Computed values

Within DFT (r2SCAN), B1 ScAs (treated as non-magnetic) is found to have a cell volume per atom of 20.5 Å3/atom. In experiments on ScAs (Fm-3m), the volume is 20.39 Å³/atom (diffraction).

SrZnNiO3 (P21/m) was studied in r²SCAN+U, where its cell volume per atom equals 12.8 Å3/atom.

Ta2MoC2 (Fddd) was studied in DFT (r2SCAN), where its cell volume per atom equals 12.5 Å3/atom.

SrGeO2 (Pbcm) was studied in DFT (r2SCAN), where its cell volume per atom equals 16.4 Å3/atom.

Within DFT (r2SCAN), Be3SiB2 (Ia-3) is found to have a cell volume per atom of 8.5 Å3/atom.

Within DFT (r2SCAN), NiVSi2 (P2_1/m) is found to have a cell volume per atom of 13.1 Å3/atom.

Within r²SCAN+rVV10, CuNa2P (Cmcm) is found to have a cell volume per atom of 19.1 Å3/atom. When it is measured, the volume is 20.05 Å³/atom (diffraction).

Within r²SCAN+rVV10, Co2LaAs3 (Pbcm) is found to have a cell volume per atom of 17.1 Å3/atom.

MnFeO2(OH) (Pnnm) was studied in r²SCAN+U+rVV10, where its cell volume per atom equals 9.6 Å3/atom.

InNiPt2 (I4/mmm) was studied in DFT (r2SCAN), where its cell volume per atom equals 15.3 Å3/atom.

InBiO3 (Pnma) was studied in DFT (r2SCAN), where its cell volume per atom equals 13.7 Å3/atom. When it is measured, the volume is 13.99 Å³/atom (diffraction).

Within DFT (r2SCAN), Sn5Cr3Y2 (Pmmn) is found to have a cell volume per atom of 22.4 Å3/atom.

VLa2O5 (P2_1/c) was studied in r²SCAN+U, where its cell volume per atom equals 15.4 Å3/atom.

Within r²SCAN+rVV10, PdTaY2S6 (P-1) is found to have a cell volume per atom of 22.3 Å3/atom.

PdTe4 (P-3m1) (no spin) was studied in r²SCAN+rVV10, where its cell volume per atom equals 27.7 Å3/atom.

Within DFT (r2SCAN), AlInSrO4 (Pnma) is found to have a cell volume per atom of 14.6 Å3/atom.

InFeCa (I4/mmm) was studied in DFT (r2SCAN), where its cell volume per atom equals 22.5 Å3/atom.

Within r²SCAN+rVV10, Nb2SrO5 (Cmmm) is found to have a cell volume per atom of 12.3 Å3/atom.

VGaAg4O6 (Pmn2_1) was studied in DFT (r2SCAN), where its cell volume per atom equals 14.5 Å3/atom.

Within r²SCAN+rVV10, Au2WSiTe5 (P-1) is found to have a cell volume per atom of 28.0 Å3/atom.

Within DFT (r2SCAN), Al16Os7Sc6 (Fm-3m) is found to have a cell volume per atom of 16.2 Å3/atom.

Within DFT (r2SCAN), MgCu2O4 (P2/c) (treated as non-magnetic) is found to have a cell volume per atom of 10.9 Å3/atom.

Within DFT (r2SCAN), IrPtFeTe5 (P3m1) is found to have a cell volume per atom of 26.9 Å3/atom.

BiSb2Se5 (P2/c) was studied in r²SCAN+rVV10, where its cell volume per atom equals 27.9 Å3/atom.

Ni5Ba10O17 (C2/m) was studied in DFT (r2SCAN), where its cell volume per atom equals 16.1 Å3/atom.

Ni7LuO8 (I4/mmm) was studied in r²SCAN+U, where its cell volume per atom equals 9.8 Å3/atom.

Within DFT (r2SCAN), Mo3Er (P4/n) is found to have a cell volume per atom of 19.5 Å3/atom.

Os4CoWSc2B2 (P4/mbm) (treated as non-magnetic) was studied in DFT (r2SCAN), where its cell volume per atom equals 13.1 Å3/atom.

CuNaTe (F-43m) was studied in r²SCAN+rVV10, where its cell volume per atom equals 21.2 Å3/atom. In experiments on CuNaTe (P4/nmm), the volume is 22.73 Å³/atom (diffraction).

Within DFT (r2SCAN), Nb2TaC3 (P6_3/mcm) is found to have a cell volume per atom of 11.2 Å3/atom.

Within DFT (PBEsol), Rh5Ni2LaB2 (Cmmm) is found to have a cell volume per atom of 12.8 Å3/atom.

VRu2O6 (Pnnm) was studied in r²SCAN+U, where its cell volume per atom equals 10.3 Å3/atom.